DFT results

With PW91, we obtain for ε-In2S3(10-11) (8.2 Å film) a calculated smallest direct gap of 1.483 eV. When bulk In2S3 (β, tetragonal, spinel type, I41/amd) is measured, the smallest direct gap is 2.03 eV. With PET-OMat-S (machine-learned potential), we obtain for Co9RhIr2 [P-62m, #189] a transverse speed of sound in a polycrystal of 3.030 km/s and an elastic Debye temperature of 438.6 K. With MACE-MPA-0 (machine-learned potential), we obtain for Co [Fm-3m, #225] a shear modulus (Hill average) of 105.5 GPa, a Young's modulus (Hill average) of 270.4 GPa, an elastic constant C11 of 292.7 GPa, an elastic constant C12 of 162.9 GPa, an elastic constant C44 of 146.1 GPa and a Poisson's ratio (Hill average) of 0.281. Experimentally, it has a Young's modulus of 199.7 GPa (β (fcc), 298 K), a C11 of 225 GPa (298 K), a C12 of 160 GPa (298 K), a C44 of 92 GPa (298 K) and a Poisson's ratio of 0.337 (β (fcc), 298 K). Experimentally, Co (P63/mmc) has a shear modulus of 76.532 GPa. With GGA-PBE, we obtain for the (11-20) surface of MoRu [P-6m2] (5.5 Å film) a work function of 4.35 eV.